Task: estimate the DFT (r2SCAN) result for ZrWO5 in Pm.
Answer: calculated band gap 1.04 eV

Q: What does HSE06@PBE give for InP (-0.75% [110] uniaxial strain)?
A: The calculated band gap is 1.31 eV.
Experiment gives unstrained InP (cubic (-43m), F-43m) a band gap of 1.35 eV.

Task: estimate the HSE06+D3(BJ) result for SrPbSiGeO6 in Pmmm, No. 47 (+3% biaxial strain parallel to (001)) (remark: doubtful: the step to a band edge, which was taken from another method's bands, may not hold here).
Answer: calculated band gap 1.19 eV

Q: What does HSE06@PBE give for Sn2SSe in R-3m, No. 166 (remark: doubtful: the gap is so narrow that the bands may be crossed or inverted)?
A: The calculated band gap is 0.06 eV.

Q: What does HSE06@PBE give for MgI2O6 in P21, No. 4?
A: The calculated band gap is 4.81 eV.

Task: estimate the DFT (LDA) result for Mo2SeS3 in P3m1, No. 156 (+1.6% biaxial strain parallel to (0001)).
Answer: calculated band gap 0.47 eV
Measurements on Mo2SeS3 (alloy, P63/mmc) find an optical gap of 1.79 eV (1 layer, photoluminescence).

Q: What does DFT-PBEsol give for Si2SnGeO8 in Cmm2, No. 35?
A: The calculated band gap is 2.39 eV.

Q: What does DFT-PBEsol give for NaSr2SiI in P4mm, No. 99 ([100], [001] shear strain component = +2.25%)?
A: The calculated band gap is 0.00 eV.

Q: What does hybrid DFT (HSE06) give for CaO (at the lattice parameters of SrO)?
A: The calculated band gap is 4.54 eV.
Experimentally, unstrained CaO (NaCl type, Fm-3m) has a band gap of 7.0 eV (approximate value).

Task: estimate the PBEsol0 result for ScY3O6 in R3.
Answer: calculated band gap 6.88 eV

Q: What does HSE06@PBE give for BaSeO4 in F-43m (at 10 GPa)?
A: The calculated band gap is 5.46 eV.

Task: estimate the DFT-PBE result for La3ScO6 in R3, No. 146 (+1.6% (0001) biaxial strain, out-of-plane dimension fixed).
Answer: calculated band gap 3.73 eV

Q: What does DFT-PBE give for CuIr in P-3m1?
A: The calculated band gap is 0.00 eV.

Task: estimate the AM05 result for Ga2O3 in R-3c, No. 167 (at the lattice parameters of Al2O3).
Answer: calculated band gap 3.91 eV
As measured, unstrained Ga2O3 (α, corundum, R-3c) has a band gap of 5.1 eV.

Q: What does DFT-PBE give for tetragonal SrC2 in I4/mmm, No. 139?
A: The calculated band gap is 1.69 eV.

Task: estimate the AM05 result for PbHgSe2 in R3m.
Answer: calculated band gap 0.47 eV

Q: What does PBE0 give for MgZnO2 in P3m1 (-1.5% uniaxial strain along [11-20])?
A: The calculated band gap is 4.19 eV.
In experiments on MgZnO2 (alloy, P63mc), the band gap is 4.5 eV (film).

Task: estimate the DFT-PBEsol result for HfIn in Pnma, No. 62.
Answer: calculated band gap 0.00 eV

Task: estimate the HSEsol result for CdMnSSe in Cm, No. 8 ([010], [001] shear strain component = +3.6%).
Answer: calculated band gap 2.25 eV

Task: estimate the hybrid DFT (HSE06) result for ZnGeN2 in P3m1, No. 156.
Answer: calculated band gap 0.46 eV
Measurements on ZnGeN2 (Pna21) find a band gap of 3.2 eV (powder, diffuse reflectance at room temperature).

Q: What does HSE06@PBE give for GeSiO4 in P21, No. 4 (+2% biaxial strain parallel to (001))?
A: The calculated band gap is 6.24 eV.

Q: What does GW (G0W0 from PBEsol) give for AlAs?
A: The calculated band gap is 2.02 eV.
In the lab, AlAs (F-43m) shows a band gap of 2.16 eV.

Task: estimate the DFT (LDA) result for GaAl4As5 in Imm2, No. 44.
Answer: calculated band gap 1.48 eV

Task: estimate the DFT (LDA) result for zinc-blende SiGe in F-43m, No. 216.
Answer: calculated band gap 0.43 eV
As measured, Si0.5Ge0.5 (alloy, amorphous) has an optical gap of 1.45 eV (film, hydrogenated a-Si,Ge:H, about 50 at.% Ge, glow discharge, Tauc plot).